First-principles data

1. AlAgCoTa (F-43m, no. 216), with the lattice vectors of TaRuAgAl: DFT (PBEsol) maximum local spin moment 0.000 μB
2. AgRuF6 (P-31c, no. 163): B1WC maximum local spin moment 2.181 μB
3. RhCo2PdO6 (R3, no. 146), R3 ordering, 100% unlike pairs: r2SCAN meta-GGA maximum local spin moment 2.461 μB
4. NiVY2O6 (R-3, no. 148): HSE06 hybrid DFT maximum local spin moment 1.690 μB
5. C4H12Br4FeAs (F-43m, no. 216): rVV10 maximum local spin moment 3.674 μB, Poisson's ratio (Hill) 0.279
6. KVS2 (R3m): SCAN maximum local spin moment 1.868 μB
7. CeRbS2 (R-3m, no. 166), strained +4.5% in shear between [11-20] and [0001]: mTASK maximum local spin moment 0.990 μB
8. ErSeBr (Pmmn, no. 59): rVV10 (remark: not the ground state) maximum local spin moment 2.787 μB
9. elpasolite TbKCs2Cl6: TASK maximum local spin moment 5.819 μB
10. vanadium monoselenide (Cmcm, no. 63): DFT (PBEsol) maximum local spin moment 2.079 μB
11. CuGe2O5 (P-1), on the lattice of CdGe2O5: BLYP+D3(BJ) maximum local spin moment 0.586 μB
12. CuCaO2 (Pmmn, no. 59): r²SCAN+SOC maximum local spin moment 0.623 μB, magnitude of the largest atomic orbital magnetic moment 0.028 μB [experimental value: CuCaO2 (P4/mmm): ordered moment = 0.51 μB (for Cu)]
13. manganese niobate (P4_2/mnm, no. 136), with the lattice vectors of CuNb2O6: TASK maximum local spin moment 4.534 μB
14. C12H10CuN12 (P-1, no. 2): PBE0-1/3 maximum local spin moment 0.785 μB
15. CrPtF6 (P-31c), on the lattice of CoPtF6: DFT (PBEsol) maximum local spin moment 2.448 μB
16. Hf2FeIr2NiAl2 (P-4m2): r2SCAN meta-GGA (remark: doubtful) maximum local spin moment 0.752 μB
17. MnBAsO (Pmc2_1, no. 26), P = 12 GPa: PBEsol+U maximum local spin moment 3.907 μB
18. MnMg3O4 (Pmmm, no. 47): TASK maximum local spin moment 4.478 μB
19. FePbIn2Cl6 (R-3, no. 148), uniaxial [11-20] strain of -2.4%: HSE06 hybrid DFT maximum local spin moment 3.618 μB
20. Cd2CoC10N4O8H14Cl4 (P-1): DSH maximum local spin moment 2.820 μB
21. C36H22Br3N10 (P-1, no. 2), P = 0.5 GPa: DFT-LDA maximum local spin moment 0.008 μB
22. rhombohedral erbium oxyfluoride: HSE06+D3(BJ) maximum local spin moment 2.956 μB
23. MnAs2O6 (P-31m, no. 162): MS2 maximum local spin moment 4.566 μB
24. MnBaSb2 (P4/nmm, no. 129): DFT-LDA maximum local spin moment 3.403 μB [experimental value: MnBaSb2 (I4/mmm): ordered moment = 3.95 μB (for Mn, at 4 K, by neutron diffraction, on a single crystal)]